Computed values

## ordered In0.5Al1.5O3 (space group Cm), fixed InGa3O6 cell
vdW-DF2 results
mean electron effective mass: 0.30 m_e

## Lu2CH2 (space group I-4m2)
PET-OMAD-S (machine-learned potential) results
lowest optical phonon at the zone centre (negative if imaginary): 101.7 cm⁻¹

## BN, two-dimensional (2D) nanosheet, both in-plane lattice constants changed by +1.5%
DFT (PBEsol) results
lowest optical phonon at the zone centre (negative if imaginary): 805.0 cm⁻¹

## zinc blende AlSb, ε_[110] = +1.6%, uniaxial
r2SCAN+rVV10 results
volume: 30 Å³/atom
expt.: unstrained AlSb (F-43m): volume 28.86 Å³/atom (diffraction)

## ordered Ba0.5Ca0.5WO4 (space group I-4), at 15 GPa
DFT (r2SCAN) results
mean electron effective mass: 2.16 m_e

## RuCo3Ni (space group R3m)
PET-OMat-S (machine-learned potential) results
shear modulus (Hill average): 104.2 GPa
Young's modulus (Hill average): 266.0 GPa
elastic constant C11: 375.6 GPa
elastic constant C12: 141.0 GPa
elastic constant C13: 95.43 GPa
elastic constant C33: 370.5 GPa

## InGaO3 (space group Cm), ε_[010] = -1.5%, uniaxial
PBE0@PBE results
calculated smallest direct gap: 3.877 eV
expt.: unstrained InGaO3 (β-Ga2O3 type, C2/m): band gap 3.3 eV (approximate)

## WSiC2 (space group P3m1), P3m1-ordered, unlike-pair fraction 12%
PET-OMat-S (machine-learned potential) results
formation energy: 0.2 eV/atom

## Co6ZnGeC2 (space group P4/mmm), under biaxial strain of -0.8% in the (001) plane
DFT (r2SCAN) results
density of states within about 0.2 eV of the Fermi level: 0.598 states/eV per atom
energy relative to the unstrained cell: 1.982 meV/atom
mean in-plane stress, positive in tension: -3.893 GPa

## full-Heusler MnCo2Si
DFT (PBEsol) results
volume: 11 Å³/atom
expt.: volume 11.09 Å³/atom (diffraction)

## R-Nb2O5 (space group C2/m)
PBE+D3(BJ) results
density: 4.478 g/cm³
mean distance to the nearest neighbour: 1.861 Å
lattice constant a: 12.94 Å
lattice constant b: 3.825 Å
lattice constant c: 3.983 Å
β of the conventional cell: 90.66 °
expt.: Nb2O5 (phase not stated): density 4.55 g/cm³

## K2AgGaH6 (space group Fm-3m), at 6 GPa
RPBE results
density of states within about 0.2 eV of the Fermi level: 0.090 states/eV per atom

## KI (space group P6_3/mmc), at 3 GPa
DFT (PBE) results
change in volume: -16.81 %

## Hf3Si5C4Ge4 (space group P3m1), at 5 GPa
optB88-vdW results
density of states within about 0.4 eV of the Fermi level: 0.215 states/eV per atom

## RbCuTiN2 (space group P-4m2), +1.6% biaxial strain in the (110) plane
PET-OMat-S+D3(BJ) (machine-learned potential) results
energy relative to the unstrained cell: 4.856 meV/atom
mean in-plane stress, positive in tension: 2.856 GPa

## Co3NiPt4 (space group Im-3m)
DFT (PBE) results
volume: 14 Å³/atom

## Ni2SnBi (space group P-6m2)
MACE-MPA-0 (machine-learned potential) results
remark: without LO-TO splitting
highest zone-center phonon frequency: 207 cm-1

## TiSi2 (space group Fm-3m)
DFT (PBE) results
density: 3.284 g/cm³
mean distance to the nearest neighbour: 2.576 Å
lattice constant a: 5.948 Å
mean distance from the Ti site to its 8 nearest neighbours: 2.576 Å
expt.: TiSi2 (orthorhombic, Fddd): density 4 g/cm³

## ordered Ba0.5Sr0.5RuO3 (space group Amm2)
DFT (r2SCAN) results
remark: doubtful: it includes the strain energy of another functional's geometry
formation energy: -1.9 eV/atom

## TlAlSe2 (space group I4/mcm)
DFT (PBE) results
calculated band gap: 0.6 eV

## ScGe2GaSe5 (space group P3m1)
rVV10 results
remark: doubtful
density of states within about 0.2 eV of the Fermi level: 0.113 states/eV per atom

## HfZrTaO6 (space group P-3m1), P-3m1 order with 0% unlike pairs
DFT (PBE) results
density: 9.338 g/cm³
mean distance to the nearest neighbour: 2.173 Å
lattice constant a: 3.614 Å
lattice constant c: 17.18 Å

## Zr2Ag (space group I4/mmm)
DFT (PBEsol) results
density of states within about 0.2 eV of the Fermi level: 0.656 states/eV per atom
mean Fermi velocity: 4.104 10⁵ m/s
Drude plasma energy (mean over directions): 4.190 eV
Drude plasma energy (in the basal plane): 4.006 eV
Drude plasma energy (along c): 4.536 eV
resistivity times mean free path, ρλ (mean over directions): 13.79 10⁻¹⁶ Ω m²

## willemite-II Si3N4, ε_[111] = -1.2%, uniaxial
DFT (PBE) results
lattice constant a: 6.471 Å
density: 3.438 g/cm³
mean distance to the nearest neighbour: 1.748 Å
shortest distance from Si to its first shell of neighbours: 1.747 Å
longest distance from Si to its first shell of neighbours: 1.756 Å
mean transverse strain: 0.212 %
expt.: unstrained Si3N4 (β, P63/m): density 3.2 g/cm³ (whisker)

## CsCl-type LaAg (space group Pm-3m)
MS2 results
density of states within about 0.2 eV of the Fermi level: 1.027 states/eV per atom
mean Fermi velocity: 4.663 10⁵ m/s

## MgSnN2 (space group R3m), +3% strain along the [0001] axis, no transverse cell relaxation
DFT (PBE) results
lowest optical phonon at the zone centre (negative if imaginary): 123.1 cm⁻¹

## ZrPtSe4, two-dimensional (2D) nanosheet
AM05 results
electron affinity: 4.8 eV

## ordered Nb0.5Ta0.5Si (space group Pmm2), ε_[001] = -1%, uniaxial
DFT (PBE) results
volume: 16 Å³/atom

## ordered Mg0.2Zn0.8Se0.2Te0.8 (space group Imm2), +2.4% strain along the [001] axis, no transverse cell relaxation
PET-MAD-S 1.6+D3(BJ) (machine-learned potential) results
energy relative to the unstrained cell: 3.447 meV/atom
uniaxial stress, positive in tension: 1.620 GPa

## Pt4Pd2Si3 (space group Amm2)
AM05 results
density of states within about 0.2 eV of the Fermi level: 0.231 states/eV per atom

## Co (space group Fm-3m)
DFT (PBE) results
density of states within about 0.2 eV of the Fermi level: 1.145 states/eV per atom
mean Fermi velocity: 3.829 10⁵ m/s
spin polarisation near the Fermi level: -73.81 %
shear modulus (Hill average): 100.7 GPa
Young's modulus (Hill average): 262.8 GPa
elastic constant C11: 302.4 GPa
expt.: Young's modulus 199.7 GPa (β (fcc), 298 K), C11 225 GPa (298 K); Co (P63/mmc): shear modulus 79 GPa

## CsP4F13 (space group I-4), -0.75% uniaxial strain along [001]
DFT (PBE) results
lattice constant a: 9.963 Å
lattice constant c: 6.837 Å
density: 2.465 g/cm³
mean distance to the nearest neighbour: 1.756 Å
shortest distance from P to its first shell of neighbours: 1.610 Å
longest distance from P to its first shell of neighbours: 1.647 Å